r2SCAN gives Al4CoRu3 (Im-3m) (remark: doubtful) a DOS within ~0.4 eV of E_F of 0.620 states/eV per atom.
PBEsol gives a freestanding sheet of ordered WTe0.75S1.25 a mean distance to the closest neighbouring atom of 2.487 Å, a thickness excluding van der Waals radii of 3.479 Å, a lattice parameter along the a axis of 6.416 Å, a b-axis lattice constant of 12.05 Å, a mean separation ⟨d⟩ between tellurium and its 3 closest neighbors of 2.796 Å and a mean separation ⟨d⟩ between sulfur and its 3 closest neighbors of 2.414 Å.
vdW-DF predicts that the (10-10) surface of HfTi2N3 (P-3m1) (7.9 Å film) has an electron work function of 3.8 eV.
PBEsol predicts that GaAlPSb (R3m, #160) has a heat of formation of -0.2 eV atom⁻¹.
r2SCAN predicts that neutral antisite iron on the nickel sublattice in Fe6PtNi intermetallic (Fm-3m, #225) (periodic cell with 32 atoms) has a DOS within ~0.4 eV of E_F of 0.880 states/eV per atom, a spin polarisation in the vicinity of the Fermi level of -70.57 %, a total magnetization of the cell of 75.49 μ_B and a maximum atom-resolved spin moment of 2.963 μ_B.
PBE predicts that the (11-20) surface of hafnium tantalum carbide (HfTaC2) (R-3m, #166) (thickness t = 4.8 Å) (remark: doubtful: it includes the strain energy of another functional's geometry) has a surface energy γ of 3.7 J/m^2.
PBEsol predicts that beta-Li3PO4 has an average volume per atom of 10 A^3/atom. In experiments on it, the volume is 9.72 Å³/atom (diffraction).
PBE+D3(BJ) gives BiSb3STeSe4 (Cm, #8) an average volume per atom of 27 A^3/atom.
PBE predicts that fcc Ag (110) (thickness t = 4.2 Å) (remark: doubtful: it includes the strain energy of another functional's geometry) has a surface energy γ of 0.8 J/m^2. In experiments on Ag (Fm-3m), the mean surface energy is 1.12 J/m² (solid at melting point).
PBEsol predicts that Ta2NbIr (Fm-3m) has a DOS within ~0.2 eV of E_F of 0.450 states/eV per atom and an avg. Fermi velocity v_F of 3.561 10⁵ m/s.
WC predicts that HfZrGe2O8 (Pm) has a heat of formation of -2.5 eV atom⁻¹.
PET-OMat-S (machine-learned potential) gives a neutral tellurium vacancy in rock-salt PbTe (Te-rich limit, 32-atom supercell) a formation energy E_f of 1.8 eV.
PBE predicts that ordered Sn0.5Ge0.5O2 (010) (Cmmm, #65) (thickness t = 13.3 Å) has a surface energy γ of 0.9 J/m^2.
MACE-MPA-0 (machine-learned potential) gives cesium silver chloride (Cs3AgCl4) (Pm-3m, #221) a Debye temperature (elastic) of 115.7 K.
PBE0@PBE gives Y2Si3N4O3 (100) (P-42_1m, #113) (thickness t = 11.4 Å) a calculated VBM–CBM gap of 3.6 eV.
HSE06@PBE predicts that a (100) film of ZrO2 (about 8 Å thick) has a calculated min. direct gap of 5.498 eV.
LDA gives 1T-HfSe2 an average volume per atom of 23 A^3/atom.
PBE+D3(BJ) gives NbWS2Se2 (Cm, #8) a lattice parameter along the a axis of 12.20 Å, a b-axis lattice constant of 3.296 Å, a c of 5.720 Å, a calculated density of 7.294 g/cm3, a mean distance to the closest neighbouring atom of 2.460 Å and a ∠(a, c) of the conventional cell of 98.96 degrees.
revTPSS predicts that Sc2In2Al3GaO12 (R3, #146) (remark: doubtful: it includes the strain energy of another functional's geometry) has a mixing energy relative to ScInAl2O6 and ScInGa2O6 in the R3 structure of 3.516 meV per atom.
TPSS predicts that the (001) surface of galena (PbS) (Fm-3m) (11.8 Å film) (remark: doubtful: it includes the strain energy of another functional's geometry) has a surface energy γ of 0.2 J/m^2.
PBE+U predicts that a neutral oxygen interstitial defect in manganese sulfide (MnS) (R-3m, #166) (periodic cell with 28 atoms) has a total magnetization of the cell of 1.925 μ_B and a maximum atom-resolved spin moment of 4.405 μ_B.
rev-vdW-DF2 gives a (110)-oriented slab of Au5Ag intermetallic (t_film ≈ 8 Å, surface ∥ parent {210}_cubic) a DOS within ~0.2 eV of E_F of 0.306 states/eV per atom.
PET-OMat-S (machine-learned potential) gives Ga2AlP2As (Imm2, #44) (remark: without LO-TO splitting) an ω_max(Γ) of 413 cm-1.
PW91 gives the (001) surface of NaLuO2 (I41/amd) (7.5 Å film) a calculated min. direct gap of 2.725 eV.